{"compound": "W₃MoO₁₂", "space_group": "P4/mmm, no. 123", "system": "under biaxial strain of +2% in the (110) plane, other dimensions fixed", "method": "LDA", "remark": "doubtful: the gap is so narrow that the bands may be crossed or inverted", "calculated minimum vertical band gap [eV]": 0.195}
{"compound": "Pb₅C₃Ge₂", "space_group": "Imm2, no. 44", "method": "PET-OMat-S (machine-learned potential)", "G_VRH [GPa]": 25.70, "isotropic Young's modulus in the Voigt–Reuss–Hill (VRH) scheme [GPa]": 66.48, "Poisson's ratio νH in the Hill approximation": 0.293, "speed of sound (longitudinal, polycrystalline) [km s⁻¹]": 3.242, "aggregate shear-wave velocity VS [km s⁻¹]": 1.752, "θD^el [K]": 201.4}
{"compound": "GaAlO₃", "space_group": "R32, no. 155", "system": "biaxially strained by +1.5% in the (0001) plane", "method": "LDA", "calculated minimum vertical band gap [eV]": 3.913, "observed": "GaAlO3 (alloy, R-3c): band gap = 6.45 eV (film, XPS energy-loss onset)"}
{"compound": "L12 PdPt₃", "method": "PBEsol", "volume per atom [A^3/atom]": 14.9}
{"compound": "Heusler MnCo₂Ge", "method": "PBEsol", "DOS within ~0.2 eV of EF [states/eV per atom]": 0.318, "Fermi-surface average of vF [10⁵ m/s]": 5.073, "degree of spin polarisation around EF [%]": 97.49, "maximum local spin moment [Bohr magnetons]": 2.903, "observed": "ordered moment = 3.6 μB (L21, for Mn)"}
{"compound": "Au", "space_group": "Im3̄m, no. 229", "method": "PBE", "volumetric mass density [g/cc]": 17.93, "avg. NN distance rNN [Å]": 2.872, "lattice constant a [Å]": 3.317, "Au-site bond length averaged over the 8 nearest neighbours [Å]": 2.872, "observed": "Au (Fm-3m): density = 19.3 g/cm³ (pure)"}
{"compound": "ScInN₂", "space_group": "C2/m, no. 12", "system": "biaxially strained by -1.5% in the (001) plane", "method": "PET-MAD-S 1.6 (machine-learned potential)", "volume per atom [A^3/atom]": 11.7}
{"compound": "In₂GeSiO₇", "space_group": "Cm, no. 8", "system": "biaxially strained by -1.5% in the (100) plane", "method": "HSE06@PBE", "calculated minimum vertical band gap [eV]": 4.057}
{"compound": "MgHgZn₃S₅", "space_group": "R3m, no. 160", "method": "PET-MAD-S 1.6 (machine-learned potential)", "formation enthalpy [eV/atom]": -0.97}
{"compound": "Ga2Al3P3As2", "space_group": "R3m", "system": "+2.25% uniaxial strain along [0001]", "method": "PBE", "calculated minimum vertical band gap [eV]": 1.099}
{"compound": "NaBiCl4", "system": "sheet", "method": "RPBE+D3", "conduction band minimum below the vacuum level [eV]": 4.47}
{"compound": "In2GaAs3", "space_group": "I-4m2", "system": "-3% biaxial strain in the (001) plane", "method": "PBEsol", "volume per atom [A^3/atom]": 25.5}
{"compound": "SnCSi₂O₈", "space_group": "Cmmm, no. 65", "method": "PBE", "remark": "without LO-TO splitting", "highest Γ-point phonon frequency [1/cm]": 926}
{"compound": "Hf₃Zr", "space_group": "Pmm2, no. 25", "method": "r²SCAN", "DOS within ~0.2 eV of EF [states/eV per atom]": 0.683, "Fermi-surface average of vF [10⁵ m/s]": 3.907}
{"compound": "Mo₂S₃Se", "space_group": "P3m1, no. 156", "system": "+2.4% [11̄00] uniaxial strain", "method": "LDA", "remark": "doubtful", "effective mass of electrons [m0]": 0.62}
{"compound": "PbC₃", "space_group": "P4̄m2, no. 115", "method": "PET-OMAD-S (machine-learned potential)", "remark": "without LO-TO splitting", "highest Γ-point phonon frequency [1/cm]": 891}